[HSE] monoclinic CdAg2SiSeTe3 (Cm, monoclinic), Cm order with 50% unlike pairs: calculated band gap = 1.12 eV
[RPA@r2SCAN] Zr4SiCdC2 (P-6m2): formation energy = -0.72 eV per atom
[PBEsol+SOC] Mg3ZnV2O8 (R-3m): largest spin moment on one atom = 0.967 μB, largest orbital moment on one atom, in size = 0.023 μB
[r2SCAN+rVV10] trigonal BiSnIn2Au (P3m1, trigonal), +1.5% biaxial strain in the (0001) plane: density of states within about 0.2 eV of the Fermi level = 0.438 states/eV per atom
[GGA-PBEsol] orthorhombic Re2U, +3% biaxial strain in the (001) plane: volume = 18.0 Å³ per atom; vs experiment: unstrained Re2U (Cmcm): volume = 18.12 Å³/atom (diffraction)
[LDA] monoclinic BiNa5O5 (C2/m, monoclinic): calculated band gap = 0.90 eV
[HISS] rhombohedral CuScTe2 (R-3m, rhombohedral): calculated band gap = 1.15 eV
[MS2] hexagonal Cu2PtY3Mg3 (P-62m, hexagonal), at 4 GPa: density of states within about 0.2 eV of the Fermi level = 0.980 states/eV per atom
[MEAM (force field)] L12 Pd3Fe, -2.4% uniaxial strain along [110]: energy relative to the unstrained cell = 4.112 meV/atom, uniaxial stress, positive in tension = -4.068 GPa
[GGA-PBEsol] tetragonal GaMnGe (P4/nmm, tetragonal), +1.2% biaxial strain in the (001) plane: lattice constant a = 3.926 Å, lattice constant c = 5.714 Å, density = 7.439 g/cm³, mean distance to the nearest neighbour = 2.489 Å, shortest distance from Ge to its first shell of neighbours = 2.477 Å, longest distance from Ge to its first shell of neighbours = 2.778 Å; vs experiment: unstrained GaMnGe (P4/nmm): a = 3.966, c = 5.885 Å
[LDA] Ba4MnCuSi6 (Fmm2) (remark: not the ground state): magnetic moment = 0.29 μB per atom
[MACE-MPA-0 (machine-learned potential)] orthorhombic Co2Fe3Ni2 (Imm2, orthorhombic): volume = 11.4 Å³ per atom
[PET-OMAD-S (machine-learned potential)] tetragonal CuRu2Ti3 (I4/mmm, tetragonal), I4/mmm order with 56% unlike pairs: formation energy = -0.49 eV per atom
[HSE] tetragonal BeMg3N2O (P4/mmm, tetragonal): lowest optical phonon at the zone centre (negative if imaginary) = 183.4 cm⁻¹
[GGA-PBEsol] orthorhombic Cr2TaB4 (Immm, orthorhombic): formation energy = -0.60 eV per atom
[GGA-PBEsol] orthorhombic Mo5Ti3 (Imm2, orthorhombic): density of states within about 0.2 eV of the Fermi level = 1.110 states/eV per atom, shear modulus (Hill average) = 49.56 GPa, Young's modulus (Hill average) = 137.5 GPa, Poisson's ratio (Hill average) = 0.388, longitudinal speed of sound in a polycrystal = 5.656 km/s, transverse speed of sound in a polycrystal = 2.424 km/s